| Formula | Symmetry | Theory | V/N [Å3/atom] | expt. |
|---|---|---|---|---|
| Ge8PtSc15Se32 | C2/m | r²SCANh | 26 | - |
| AgAl4O7 | C2/m | r2SCAN meta-GGA | 10 | - |
| CuNO3 | R-3c | r²SCAN+U+rVV10 | 10 | - |
| Li5Ta24Se49 | P3m1 | r²SCAN+rVV10 | 22 | - |
| SbSe5W3 | Pm | r²SCAN+rVV10 | 21 | - |
| VO2 (vanadium(IV) oxide) | P21/c | HSE06 hybrid DFT | 11 | volume = 9.79 Å³/atom (diffraction) |
| SnTe (tin monotelluride) | Cmcm | rev-vdW-DF2 | 32 | SnTe (Fm-3m): volume = 31.55 Å³/atom (diffraction) |
| BaAl2O4 | P-31m | r²SCANh | 14 | BaAl2O4 (P6322): volume = 14.88 Å³/atom (diffraction) |